Crystal  Symmetry  System  Functional  Remark  Highest optical phonon frequency at Γ [cm-1]  experimental value
LaFeGa5  P4/mmm  -  HSE06  not the ground state; doubtful; without LO-TO splitting  243  -
Cu2ZnSiS2Se2  Fmm2, #42  -  LDA  without LO-TO splitting  461  -
TaNbAs4  Cm  -  PBEsol  without LO-TO splitting  289  -
CaAl2S4  R-3m  +4.5% shear strain between [1-100] and [0001]  rVV10  without LO-TO splitting  568  -
ordered Rb1.5K0.5Se  P-4m2, #115  -  PBEsol  without LO-TO splitting  117  -
ordered WSi0.5Ge0.5  Cmmm, #65  -  PBEsol  without LO-TO splitting  393  -
Zr2Co  I4/mmm, #139  -  LDA  without LO-TO splitting  227  -
TiZrSe4  P-3m1  -  HSE06+D3(BJ)  without LO-TO splitting  318  -
Sn3NO4F3  R3, #146  at a pressure of 2.5 GPa  PBEsol  without LO-TO splitting  1334  -
BaCu2GeS4  P3121, #152  at a pressure of 1 GPa  PBEsol  without LO-TO splitting  392  -
barium triselenide (BaSe3)  P-421m, #113  -  r²SCAN  without LO-TO splitting  254  -
α-B  R-3m  +2.25% uniaxial strain along [11-20], other dimensions held  r²SCAN  without LO-TO splitting  1173  -
Ca4Pt2FeNiN2  I4/mmm, #139  +1.6% equibiaxial strain in (001), other strain components zero  MACE-MPA-0 (machine-learned potential)  without LO-TO splitting  763  -
ordered Hf0.5Zr0.5Li  P4mm, #99  lattice fixed to that of HfZrAg2  HSE06  without LO-TO splitting  408  -
NiAuSn2  P-3m1, #164  -  LDA  without LO-TO splitting  232  -
lithium peroxide (LiO)  P42/mnm, #136  at a pressure of 3 GPa  r²SCAN  without LO-TO splitting  882  LiO (P63/mmc) at ambient pressure: highest zone-centre phonon 788 cm⁻¹ (powder, Raman)
stannite CZTS  -  uniaxial strain ∥ [100]: +1.5%  PBEsol  without LO-TO splitting  341  unstrained Cu2ZnSnS4 (I-4): highest zone-centre phonon 352 cm⁻¹ (single crystal, polarised Raman scattering)
Cs2PtCl2Br2  Pmm2  -2% biaxial strain in the (001) plane  HSE06  without LO-TO splitting  309  -
La3CoSn  Pm-3m, #221  biaxial ε_∥ = -0.8%, (111) plane  r²SCAN  without LO-TO splitting  127  -
ZrVAs  I4/mmm, #139  -  PBEsol  without LO-TO splitting  309  -
PdIn3Zn4  P4/mmm, #123  -  PBEsol  without LO-TO splitting  180  -
In3AlAsSb3  R3m, #160  -  r²SCAN  without LO-TO splitting  315  -
TiRhZn  C2/c, #15  -  HSE06  without LO-TO splitting  295  -
LiCa2AgF6  R3, #146  -  r²SCAN  without LO-TO splitting  423  -
In3GaN2Sb2  C2/m, #12  -  HSE06  without LO-TO splitting  455  -
Sc2SbAsO6  R3m, #160  biaxial ε_∥ = +1.6%, (10-10) plane  PBEsol  without LO-TO splitting  734  -
LaRu2In2B  P4/mmm, #123  -  PBEsol  without LO-TO splitting  488  -
HRhSe2  Pmn21, #31  -  rVV10  without LO-TO splitting  2178  -
SrCa2O3  Immm, #71  -  rigid-ion Morse (force field)  without LO-TO splitting  604  -
BeCdSi2P4  I-4, #82  -  r²SCAN  without LO-TO splitting  518  -
AlB2-type ZrB2  P6/mmm  +4.5% shear strain between [0001] and [1-100]  HSE06  without LO-TO splitting  804  -
ScBiS3  R3c, #161  -  PBEsol  without LO-TO splitting  336  -